First-principles data

1. orthorhombic germanium monosulfide: DFT-LDA average volume per atom 18.9 Å³ per atom; vs experiment: volume 20.48 Å³/atom (diffraction)
2. SrCaZrTiO6 (space group I-4): MACE-MPA-0 (machine-learned potential) average volume per atom 12.9 Å³ per atom
3. YTaSe6 (space group Pm): PBE+D3(BJ) average volume per atom 22.8 Å³ per atom
4. PbZr2SnO8 (space group Cmm2): DFT (PBEsol) average volume per atom 13.0 Å³ per atom